First-principles data

formula & space group & case & theory & calculated bandgap [eV] & measured \\
\hline
ordered Mg$_{0.5}$Zn$_{0.5}$O & P-4m2 & - & HSE06@PBE & 3.60 & Mg0.5Zn0.5O (alloy): band gap 4.5 eV (film) \\
In$_{2}$O$_{3}$ & P3$_{1}$21 & - & HSE06+D3(BJ) & 1.71 & In2O3 (Ia-3): optical gap 3.7 eV (roughly, the onset of strong absorption, above a weak onset, at an unstated temperature) \\
Nb$_{2}$Ta$_{2}$ZrHfN$_{6}$ & Cm & - & DFT (LDA) & 0.00 & - \\
wurtzite AlN & P63mc & (11-20) surface, 6.3 Å film & PBE0@PBE & 4.71 & bulk AlN (adamantine, P63mc): band gap 6.2 eV (300 K) \\
GaNbC2 & P63mc & - & HSE06@PBE & 1.11 & - \\
SnCa$_{2}$PBr$_{3}$ & P4/mmm & - & DFT-r2SCAN & 0.00 & - \\
TaAs$_{2}$ & C2/m & - & DFT (LDA) & 0.00 & - \\
Ga$_{3}$InP$_{2}$As$_{2}$ & Cm & - & PBE+D3(BJ) & 0.80 & - \\